Computed values

Calculations on AlGaHgTe4 (I-4) with r2SCAN+rVV10 yield a density of 6.00 g/cc, a ΔE vs. competing phases of 0 meV/atom and a cohesive energy (E_coh) of 2.91 eV/atom.
Calculations on VO5As (P4/n) with DFT-PBE yield a cell volume per atom of 15 Å³ per atom. Experimentally, VO5As (P21/c) has a volume of 11.92 Å³/atom (298 K, diffraction).
Calculations on D0a Ni3Ta with DFT-PBE yield a cell volume per atom of 12 Å³ per atom. In the lab, Ni3Ta (Pmmn) shows a volume of 12.22 Å³/atom (diffraction).
Calculations on ordered In0.5Ga0.5Te (Cmc2_1) with DFT (r2SCAN) yield a net spin moment of 0.0 μB/atom.